DFT results

- Rh in Fm-3m, -1% biaxial strain in the (110) plane: LDA near-Fermi-level density of states (DOS, window half-width ≈ 0.2 eV) 1.293 states/eV per atom, mean carrier speed at the Fermi energy 6.171 10⁵ m/s
- orthorhombic Mn₃NSn in Cmcm: r2SCAN (remark: doubtful: it relaxed to a cell whose proportions differ from the given one's by over 8%; without LO-TO splitting) top zone-centre optical mode 551 cm^-1
- monoclinic Lu₂N₄TaZr in P2/m, on the lattice of Sc2ZrTaN4: PBEsol near-Fermi-level density of states (DOS, window half-width ≈ 0.2 eV) 0.261 states/eV per atom
- monoclinic Al₅As₂P₃ in C2, on the lattice of Ga5P3As2: r2SCAN hole conductivity effective mass (directional harmonic mean) 0.332 m_e
- orthorhombic Cl₄Os in Cmmm, +1% biaxial strain in the (001) plane: r2SCAN+D3(BJ) volume per atom 23.9 Å^3/atom
- tetragonal MgO₆Sn₅ in P4mm, at 3 GPa: PBE0@PBE theoretical lowest direct band-gap energy E_dir 2.572 eV
- monoclinic CCuNO in P2₁/m: r2SCAN+D3(BJ) volume per atom 12.8 Å^3/atom
- triclinic C₇H₁₀NO₅P in P1̄: PET-OMAD-S+D3(BJ) (machine-learned potential) volume per atom 8.8 Å^3/atom [expt.: volume 9.23 Å³/atom (100 K, diffraction)]
- orthorhombic CrN₂W in Pmm2, +1.6% biaxial strain in the (001) plane: WC near-Fermi-level density of states (DOS, window half-width ≈ 0.2 eV) 0.661 states/eV per atom, mean carrier speed at the Fermi energy 3.252 10⁵ m/s
- rhombohedral AuMg₄PtRh₂ in R3̄m: SevenNet-0 (machine-learned potential) volume per atom 15.9 Å^3/atom
- rhombohedral Al₂Pd₃Sn₃ in R3̄m, on the lattice of Pd3In2Sn3: SOGGA11 near-Fermi-level density of states (DOS, window half-width ≈ 0.2 eV) 0.416 states/eV per atom
- tetragonal PSU in I4/mmm: HISS theoretical VBM–CBM gap 0.00 eV [expt.: PSU (P4/nmm): band gap 0 eV (a metal, no gap)]
- ZrTe5 in Cmcm, -3% biaxial strain in the (001) plane: r2SCAN+D3(BJ) a 3.896 angstrom, b-axis lattice constant 14.30 angstrom, cell length c 13.88 angstrom, density ρ 6.265 g/cm3, average nearest-neighbor distance 2.871 angstrom, shortest Te nearest-neighbour distance 2.763 angstrom [expt.: ZrTe5 (Cmcm): a = 3.96, b = 14.5, c = 13.78 Å (powder X-ray diffraction, on the paper's own axes); unstrained ZrTe5 (Cmcm): density 6.102 g/cm³ (X-ray lattice constants)]
- PdCuAu6 in I4/mmm: PET-OMat-S (machine-learned potential) elastic modulus C44 28.54 GPa, VRH Poisson's ratio 0.439, longitudinal acoustic velocity (polycrystalline average) 3.123 km s⁻¹, polycrystalline transverse sound velocity 1.033 km s⁻¹, θ_D from elastic constants 136.5 K
- triclinic Al₄BaO₈Sr in P1: LDA (remark: doubtful: it includes the strain energy of another functional's geometry) E_f -3.39 eV/atom
- rhombohedral C₃I₃N₃ in R3̄c, at 4.5 GPa: DD-r2SCANH theoretical VBM–CBM gap 3.69 eV
- WMn4Al in F-43m: r2SCAN (remark: doubtful) magnetization M 0.85 Bohr magnetons per atom
- cubic GeMg₆O₈ in Fm3̄m, +1.6% biaxial strain in the (001) plane: mTASK electron effective mass m* 0.43 m_e
- Sc2Si3Ge in Pm: PET-OMat-S (machine-learned potential) G_VRH 65.03 GPa, Hill-averaged Young's modulus 155.8 GPa, VRH Poisson's ratio 0.198, longitudinal acoustic velocity (polycrystalline average) 6.617 km s⁻¹, polycrystalline transverse sound velocity 4.061 km s⁻¹, θ_D from elastic constants 515.8 K
- triclinic C₂₀H₁₇ClN₂O₄ in P1, at 4 GPa: optB88-vdW theoretical lowest direct band-gap energy E_dir 3.086 eV
- trigonal NbS₂Se₄Ti₂ in P3m1: LDA (remark: doubtful: it includes the strain energy of another functional's geometry) E_f -1.12 eV/atom
- tetragonal Mo₅Nb₄Ta in P4/mmm: RPA@r2SCAN E_f -0.13 eV/atom
- hexagonal Ag₂Ga₃Sr in P6/mmm: TPSS volume per atom 20.1 Å^3/atom
- tetragonal Ge₂MoZr₂ in P4/mbm, +1% biaxial strain in the (100) plane: PBEsol+DMFT maximum dynamically screened moment of a d shell in the paramagnetic state 0.087 μ_B, max. d-shell μ_inst 1.746 μ_B, ratio of the quasiparticle effective mass to the band mass 1.066
- monoclinic Ca₂MoO₅ in C2, -0.75% biaxial strain in the (001) plane: HSE06 a 10.41 angstrom, b-axis lattice constant 4.324 angstrom, cell length c 6.451 angstrom, density ρ 3.539 g/cm3, average nearest-neighbor distance 1.945 angstrom, shortest Ca nearest-neighbour distance 2.274 angstrom
- tetragonal CoGa₅U in P4/mmm, +1% biaxial strain in the (001) plane: r2SCAN+rVV10+SOC volume per atom 16.8 Å^3/atom [expt.: unstrained CoGa5U (P4/mmm): volume 17.24 Å³/atom (diffraction)]
- tetragonal BMgN₃Sr₂ in P4/mmm: PBEsol E_f -0.85 eV/atom
- trigonal NbS₂Se₂V in P3̄m1: r2SCAN near-Fermi-level density of states (DOS, window half-width ≈ 0.2 eV) 0.539 states/eV per atom, spin polarization near E_F 37.51 %, maximum local spin moment 1.280 μ_B
- MoV3O8 in P2/m: LDA magnetization M 0.22 Bohr magnetons per atom
- MgZn5Se2Te4 in P3m1: HSE06 volume per atom 27.7 Å^3/atom
- tetragonal B₂MgO₄ in I4/m: r2SCAN volume per atom 9.4 Å^3/atom
- gamma-La: r2SCAN+rVV10 near-Fermi-level density of states (DOS, window half-width ≈ 0.2 eV) 2.796 states/eV per atom, mean carrier speed at the Fermi energy 2.899 10⁵ m/s